Simulation summary

r2SCAN+rVV10 predicts that Mn1 Se8 Ti3 (R-3m) has a net magnetic moment μ of 0.26 μ_B/atom.

r2SCAN0 gives Ca11 O16 Sr4 Ti1 (I4/mmm) (remark: the magnetic order is undecided) a net magnetic moment μ of 0.00 μ_B/atom.

DFT-r2SCAN predicts that W2N3 (P63/mmc) has a ΔHf of -0.19 eV atom⁻¹.

DFT-r2SCAN gives F6 W1 Zn1 (R-3) (remark: the magnetic order is undecided) a largest local moment of 0.94 μB, a saturation magnetic polarisation Js of 0.00 T and a min(E_non-FM) − EFM of -1 meV per magnetic atom.

r2SCAN+rVV10 predicts that H1 O7 P2 Tl1 (P2_1/c) has a K0 of 55 GPa.

DFT-r2SCAN gives the (131) Al2 Ge1 Mn3 surface (Cmmm) an O adsorption energy (r2SCAN) of -1.312 eV.

DFT-r2SCAN gives the (131) B1 Re1 W1 surface (Fmmm) a specific surface energy of 2.89 J/m².

DFT-r2SCAN gives a H interstitial in Be1 Cu4 Sm1 (P-6m2) (remark: in a cell of 12 atoms) a binding energy of a single interstitial H atom of 0.22 eV and a lattice volume expansion due to a single hydrogen interstitial of 2.4 Å^3.

DFT-PBEsol gives Ge1 Hf1 (Pnma) a modulus of elasticity in shear of 75 GPa and a modulus of elasticity of 191 GPa.

DFT-HSE06 gives AlSiCN (P3m1) a theoretical electronic band gap of 1.50 eV.

r2SCAN+U gives a neutral vacant O site in trirutile-type NiTa2O6 a net magnetic moment of the vacancy supercell relative to the pristine supercell of 0.00 μB.

the study of adsorption in HSE06 (starting from r2SCAN+rVV10's structures) gives the (010) C3 Cs1 N3 Ni1 S3 surface (P2_1/c) a CO adsorption energy (HSE06) of -0.08 eV.

r2SCAN+rVV10 predicts that Ag2 Ga1 Te3 (Cc) has a net magnetic moment μ of 0.00 μ_B/atom.

DFT-r2SCAN gives Bi3 Hf4 Te1 (P-6m2) a crystal density of 11.60 g cm⁻³, an energy above the lowest-energy combination of other phases of 149 meV atom⁻¹, a cohesive energy of 4.58 eV atom⁻¹ and a DOS at EF of 0.70 per eV per atom.

r2SCAN, from the Fermi surface predicts that USc2Ni9 (R-3m) has an average plasma frequency ωp of 2.34 eV.

RPBE predicts that the (001) Hf1 Mg1 surface (P4/nmm) has a ΔE_ads of undissociated H2O at the RPBE level of -0.38 eV.

r2SCAN+rVV10 predicts that a neutral vacant Te site in Mg1 Mn1 Te2 (R3m) has a net magnetic moment of the vacancy supercell relative to the pristine supercell of 0.00 μB.

DFT-r2SCAN predicts that the (103) Ag1 Lu1 Sb2 surface (P4/nmm) has a work function of 4.41 eV.

G0W0@r2SCAN predicts that S2 Si1 (P2_1/c) has a theoretical Eg^dir (G0W0+SOC) of 5.10 eV and a theoretical difference between the direct and fundamental band gaps (G0W0+SOC) of 0.22 eV.

DFT-r2SCAN gives the (21-30) Nb2 Ni3 Si1 surface (P6_3/mmc) a work function of 4.28 eV.

DFT-r2SCAN predicts that the (001) La1 Ni2 Si2 surface (I4/mmm) (no spin) has a specific surface energy of 1.47 J/m².

DFT-r2SCAN gives Ge1 V1 Zr1 (P4/nmm) a K0 of 138 GPa.

Measurements on Y2MgS4 (phase not stated) find a band gap of 2.38 eV (monoclinic). DFT-HSE06 predicts that Y2MgS4 (Pnma) has a theoretical electronic band gap of 3.51 eV.

HSE06, on the structure from r2SCAN+U, of the electrons alone, at long wavelengths gives B2 Ni5 O10 Zr1 (Pnma) a refractive index n (HSE06) of 1.996 and a birefringence Δn calculated with HSE06 of 0.052.

r2SCAN+rVV10 predicts that the (11-21) N1 Ta2 surface (P-31m) has a specific surface energy of 2.79 J/m².

r2SCAN+U+rVV10 gives Cu1 Fe1 O3 (R-3) a crystal density of 5.74 g cm⁻³ and an energy above the lowest-energy combination of other phases of 29 meV atom⁻¹.

DFT-r2SCAN predicts that Mn1 Si1 Zr1 (Pnma) has a crystal density of 5.94 g cm⁻³, an energy above the lowest-energy combination of other phases of -78 meV atom⁻¹, a cohesive energy of 5.30 eV atom⁻¹ and a DOS at EF of 0.24 per eV per atom.

r2SCAN+rVV10 gives In5 Sb3 Sn1 Te1 (P1) a theoretical electronic band gap of 0.08 eV.

As measured, GeS2 (I-42d) has a volume of 22.88 Å³/atom (diffraction). rev-vdW-DF2 predicts that 1T-GeS2 (P-3m1) has a cell volume per atom of 19.9 Å³/atom.

DFT-HSE06 predicts that B1 Dy3 O9 W1 (P6_3) (remark: 4f levels left out) has a theoretical direct band gap of 4.94 eV.

DFT-r2SCAN predicts that Ca4 Mn1 O6 (R-3c) has a net magnetic moment μ of 0.00 μ_B/atom.

r2SCAN+rVV10 gives BiSc(BO3)2 (R-3) a net magnetic moment μ of 0.00 μ_B/atom.